Computed values

At the DFT-LDA level, La2Y2Sc2O9 (P3m1) shows a theoretical minimum direct energy gap of 2.914 eV.
At the MACE-MPA-0 (machine-learned potential) level, MnFe2Co (#166) (+2% uniaxial strain along [11-20]) shows an elastic strain energy of 0.481 meV/atom and a uniaxial normal stress (compression negative) of 0.668 GPa.
According to DFT-LDA, a nanosheet of Ge2PBr has an electron affinity (EA) of 4.6 eV.
According to PBE+D3(BJ), In4SeS3 (#1) (+0.75% biaxial strain in the (001) plane) has a volume of 24 Å3/atom.
According to DFT-LDA, VNbC2 (#187) (-3% biaxial strain in the (0001) plane) has an electronic DOS in a window of about ±0.2 eV centered on the Fermi energy of 0.583 states/eV per atom and an average Fermi velocity of 3.506 10⁵ m/s.
According to rev-vdW-DF2, Sn8SSe5Te2 (#6) (on the lattice of Ge8SSe5Te2) has a mean nearest-neighbour (NN) spacing of 2.744 Å and a ⟨d⟩ from the Sn site to its 3 NNs of 2.791 Å.
At the DFT (PBEsol) level, gold (Au) (#166) (remark: without LO-TO splitting) shows a maximum zone-center phonon frequency (no LO-TO splitting) of 128 1/cm.
At the DFT (PBEsol) level, SrAl2HfO6 (I-42m) shows a volume of 10 Å3/atom.
At the PET-OMat-S (machine-learned potential) level, Zn3InAlO6 (#160) shows a volume of 12 Å3/atom.
According to DFT (PBE), Co2Cu2Si (#37) has a ΔH_f of 0.0 eV/atom.
According to DFT-LDA, ScInAl2O6 (#155) (R32 order with 100% unlike pairs) (remark: doubtful: it includes the strain energy of another functional's geometry) has a total energy with respect to the R3-ordered phase of 4.565 meV/atom.
According to DFT (PBE), InScO3 (#221) has a ΔH_f of -1.8 eV/atom.
According to EAM (force field), MgCu2-type ZrW2 (-3.6% biaxial strain in the (001) plane, other dimensions held) (remark: without LO-TO splitting) has a maximum zone-center phonon frequency (no LO-TO splitting) of 304 1/cm.
According to DFT (PBE), Sr2TiMnO6 (#225) has a maximum local spin moment of 2.558 μB.
At the MEAM (force field) level, MnCo (Amm2) shows a volume of 11 Å3/atom.
According to WC, RuPt (#187) (-3% biaxial strain in the (11-20) plane) has a theoretical bandgap of 0.0 eV.
At the MS2 level, Ti3Nb (I4/mmm) shows an electronic DOS in a window of about ±0.2 eV centered on the Fermi energy of 1.570 states/eV per atom and an average Fermi velocity of 2.362 10⁵ m/s.
At the vdW-DF-cx level, zirconium molybdate (ZrMo2O8) (#164) (+1.5% biaxial strain in the (0001) plane, other dimensions held) shows a theoretical bandgap of 3.1 eV.
At the MACE-MPA-0 (machine-learned potential) level, TaNiH (Amm2) (remark: without LO-TO splitting) shows a maximum zone-center phonon frequency (no LO-TO splitting) of 1021 1/cm.
As measured, CsAu (Pm-3m) has a volume of 38.71 Å³/atom (diffraction). According to r2SCAN+D3(BJ), CsCl-type cesium auride has a volume of 38 Å3/atom.
According to EAM (force field), L12 AgAu3 has a speed of sound (longitudinal, polycrystalline) of 3.395 km s⁻¹, a polycrystalline shear wave velocity of 1.366 km s⁻¹ and a Debye temperature from elastic constants of 179.8 K.
According to HSE06@PBE, Cd2SeTe (#156) has a theoretical minimum direct energy gap of 0.988 eV.
Experiment gives MgTe (P63mc) at ambient pressure a volume of 33.00 Å³/atom (diffraction). At the DFT-LDA level, magnesium telluride (MgTe) (#194) (at 6 GPa) shows a volume of 27 Å3/atom.
At the MACE-MPA-0 (machine-learned potential) level, BaMnSb2 (#139) (-0.75% uniaxial strain along [110]) shows an elastic strain energy of 0.287 meV/atom and a uniaxial normal stress (compression negative) of -0.403 GPa.
According to DFT (PBEsol), MgZnAl4S8 (F-43m) has an electron effective mass m* of 0.40 m₀.
Experimentally, GaAl2N3 (alloy, P63mc) has a band gap of 4.87 eV (film, optical transmittance and reflectance). According to HSE06@PBE, GaAl2N3 (#71) (+1.6% uniaxial strain along [100], other dimensions held) has a theoretical bandgap of 3.9 eV.
According to PET-MAD-S 1.6 (machine-learned potential), BaZrTe3 (#194) has a min. optical phonon freq. at Γ (imag. as negative) of -45.95 1/cm.
At the PET-OMat-S (machine-learned potential) level, Y2Zn17 (#166) (+2.4% uniaxial strain along [0001]) shows an elastic strain energy of 3.431 meV/atom and a uniaxial normal stress (compression negative) of 2.763 GPa.
According to DFT (PBEsol), MgSnPbBr6 (P312) (at 2 GPa) has a volume of 29 Å3/atom.
Measurements on unstrained Al4ZrC4 (P-3m1) find a = 3.325, c = 21.972 Å (X-ray powder diffraction). At the DFT (PBE) level, Al4ZrC4 (#164) (-1% uniaxial strain along [1-100]) shows a lattice constant a of 3.330 Å, a lattice constant c of 22.12 Å, a density ρ of 3.840 g cm⁻³, a mean nearest-neighbour (NN) spacing of 2.044 Å, a shortest center-to-vertex distance in the Al coordination polyhedron of 1.930 Å and a distance from aluminum to the furthest atom in its first coordination sphere of 2.212 Å.
At the PBE+U level, Gd2AgSiP (#36) shows a ΔH_f of -0.8 eV/atom.
At the DFT (PBEsol) level, Mo2Cr (#164) (remark: doubtful) shows an average Fermi velocity of 5.023 10⁵ m/s.